layered LiNbO2 (+1% biaxial strain in the (11-20) plane) was studied in LDA (VWN), where its calculated band gap equals 1.55 eV. Within DFT (PBE), the scandium indium nitride ScInN2 in R-3m, No. 166 is found to have a hole mass (harmonic mean over directions) of 0.421 m_e, a shear modulus (Hill average) of 110.9 GPa, a Young's modulus (Hill average) of 275.8 GPa, an elastic constant C11 of 352.8 GPa and an elastic constant C12 of 102.5 GPa. Within rVV10, Co2Au3In3 in P3m1 (+3% uniaxial strain along [0001]) is found to have a mean transverse strain of -1.565 %. Within PBE+D3(BJ), the hafnium zirconium sulfide Hf2ZrS6 in P-3m1, No. 164 is found to have a formation energy of -1.69 eV per atom. Within r²SCAN+D3(BJ), GaB5N5P in P3m1, No. 156 is found to have a density of states within about 0.4 eV of the Fermi level of 0.199 states/eV per atom. the hafnium zirconium niobium oxide Hf2ZrNbO8 in R3m, No. 160 was studied in SevenNet-0 (machine-learned potential), where its formation energy equals -3.16 eV per atom. Within r2SCAN meta-GGA, PbSiGe2 in P3m1, No. 156 (remark: doubtful: it includes the strain energy of another functional's geometry) is found to have a formation energy of 0.23 eV per atom. Within DFT (PBEsol), the molybdenum indium selenide Mo4InSe8 in F-43m, No. 216 is found to have a lattice constant a of 10.26 Å, a density of 6.949 g/cm³, a mean distance to the nearest neighbour of 2.491 Å, a shortest distance from In to its first shell of neighbours of 2.531 Å and a longest distance from In to its first shell of neighbours of 2.531 Å. ceria (CeO2) in Fm-3m (+4.5% shear strain between [110] and [001]) was studied in r2SCAN meta-GGA, where its energy relative to the unstrained cell equals 4.760 meV/atom and its shear stress equals 2.521 GPa. Within r²SCAN+D4, CsNSe in Amm2, No. 38 is found to have a volume of 27.8 Å³ per atom. Within r²SCAN+rVV10, YAl2N3 in P-3m1 is found to have a formation energy of -1.42 eV per atom. A 2D sheet of chromium tin telluride CrSnTe3 was studied in DFT (PBE), where its magnetic moment equals 0.60 μB per atom. Within DFT (PBEsol), the lutetium scandium fluoride LuScF6 in P-3m1, No. 164 is found to have a formation energy of -3.91 eV per atom. GeSi4C5 in R3m, No. 160 was studied in rev-vdW-DF2, where its formation energy equals 0.36 eV per atom. the cobalt nickel fluoride CoNiF4 in P21/c, No. 14 (-2.25% uniaxial strain along [010]) was studied in SevenNet-l3i5 (machine-learned potential), where its energy relative to the unstrained cell equals 0.948 meV/atom and its uniaxial stress, positive in tension equals -1.108 GPa. the zinc aluminum sulfide ZnAl2S4 in Fd-3m, No. 227 was studied in PBE+rVV10L, where its hole mass (harmonic mean over directions) equals 0.637 m_e. ZrTaNbVC4 in R3m, No. 160 (+3% biaxial strain in the (0001) plane, other dimensions held) was studied in r²SCAN+D3(BJ)-ATM+SOC, where its calculated band gap equals 0.00 eV. the magnesium cadmium gallium oxide MgCdGa4O8 in F-43m, No. 216 was studied in HSE06@PBE, where its calculated band gap equals 3.63 eV. the tin arsenide Sn3As2 in Pn-3m, No. 224 was studied in r2SCAN meta-GGA, where its volume equals 30.7 Å³ per atom. the Mn-Fe-Pd-Ni compound Mn3FePd3Ni in Imm2, No. 44 (+3% uniaxial strain along [100], other dimensions held) was studied in r2SCAN meta-GGA (remark: not the ground state), where its magnetic moment equals 2.16 μB per atom. the zirconium selenide ZrSe2 in P21/c, No. 14 was studied in DFT (PBEsol), where its elastic Debye temperature equals 251.4 K. Within DFT (PBEsol), Ti4AlGeC2 in P-6m2 (+2.4% biaxial strain in the (0001) plane) is found to have a density of states within about 0.2 eV of the Fermi level of 0.390 states/eV per atom, an energy relative to the unstrained cell of 16.17 meV/atom and a mean in-plane stress, positive in tension of 7.670 GPa. Y2Ni2SiTe in R3m, No. 160 was studied in PET-OMat-S (machine-learned potential), where its elastic constant C44 equals 58.89 GPa, its Poisson's ratio (Hill average) equals 0.267, its longitudinal speed of sound in a polycrystal equals 4.884 km/s, its transverse speed of sound in a polycrystal equals 2.754 km/s and its elastic Debye temperature equals 335.6 K. the zirconium nitride ZrN in P63/mmc, No. 194 (-1.6% biaxial strain in the (0001) plane) was studied in r2SCAN meta-GGA, where its volume equals 11.8 Å³ per atom. Experiment gives unstrained ZrN (Fm-3m) a volume of 11.99 Å³/atom (diffraction).